Computed values

| Compound | Space group | System | Functional | Remark | Result | lab value |
|---|---|---|---|---|---|---|
| TlInS2-III | P63/mmc | +2% biaxial strain in the (11-20) plane | WC | - | strain-induced change in total energy 5.468 meV per atom; half-trace of the in-plane stress tensor (compression negative) 1.813 GPa | - |
| In3GaP4 | P-43m, No. 215 | -1.2% uniaxial deformation along [110] | GW (G0W0@PBE) | - | calculated band-gap energy 1.3 eV | In0.75Ga0.25P (P63mc): band gap 1.6 eV (nanostructure, 10 K, photoluminescence assigned to band-to-band emission) |
| Co3Al | Pmmn, No. 59 | - | LDA | - | magnetic moment 0.8 Bohr magnetons per atom | - |
| rhombohedral graphite (C) | R-3m | started as R-3m (form 2) | GFN1-xTB (tight binding) | - | polycrystalline shear modulus in the Voigt-Reuss-Hill approximation 110.5 GPa; isotropic Young's modulus in the Voigt–Reuss–Hill (VRH) scheme 275.4 GPa; C11 1169 GPa; C12 336.6 GPa; C13 2.08 GPa; C33 23.84 GPa | C (diamond, Fd-3m): shear modulus 535 GPa, Young's modulus 1100 GPa (bulk) |
| Ti5V2C2N5 | R3m, No. 160 | -1.5% equibiaxial strain in (0001) | PBE | - | a 2.952 Å; lattice parameter c 51.73 Å; density 5.555 g cm⁻³; nearest-neighbor distance averaged over all atoms 2.091 Å; distance from nitrogen to the closest atom in its first coordination shell 2.078 Å; d_max from N to its first coordination shell 2.142 Å | - |
| In3As2Sb | I-4m2, No. 119 | - | SevenNet-l3i5 (machine-learned potential) | - | formation energy from the elements -0.2 eV atom⁻¹ | - |
| Pt2Ru2GeSi3 | Pm, No. 6 | - | WC | - | volume 15 Å^3/atom | - |
| TaNbW2S4Se4 | P-6m2, No. 187 | -1.6% equibiaxial strain in (0001) | PBE+D3(BJ) | - | mean density of states in a window of roughly ±0.4 eV centred on E_F 0.394 states/eV per atom; strain-induced change in total energy 8.019 meV per atom; half-trace of the in-plane stress tensor (compression negative) -4.161 GPa | - |
| CsCl-type nickel monoaluminide | - | +1% uniaxial deformation along [110] | r²SCAN+rVV10 | - | mean density of states in a window of roughly ±0.2 eV centred on E_F 0.416 states/eV per atom; mean Fermi velocity ⟨v_F⟩ 7.057 10⁵ m/s | - |
| Ge3C | P-3m1, No. 164 | - | PBEsol | - | mean density of states in a window of roughly ±0.2 eV centred on E_F 0.136 states/eV per atom | - |
| CoAg | P-6m2, No. 187 | - | PBEsol | - | magnetic moment 0.8 Bohr magnetons per atom | - |
| Al3BN4 | P3m1, No. 156 | - | LDA | - | volume 9 Å^3/atom | - |
| La3TiO6 | Pm, No. 6 | - | PBEsol+U | doubtful: so small a gap may close between the k-points | calculated band-gap energy 0.0 eV | - |
| TiSnS4 | - | 2D sheet, under an in-plane biaxial strain of +4.8% | PBEsol | - | strain-induced change in total energy 38.33 meV per atom; average in-plane stress σ_2D (+ tensile, − compressive) 3.375 N/m | - |
| In2AsP | P-4m2, No. 115 | -2.4% equibiaxial strain in (001) | PET-OMAD-S (machine-learned potential) | - | frequency of the lowest Γ-point optical mode (negative values denote imaginary frequencies) 55.34 cm^-1 | - |
| Na2PbZnBr6 | P4/mmm, No. 123 | pressure: 1.5 GPa | SevenNet-0 (machine-learned potential) | - | volume 34 Å^3/atom | - |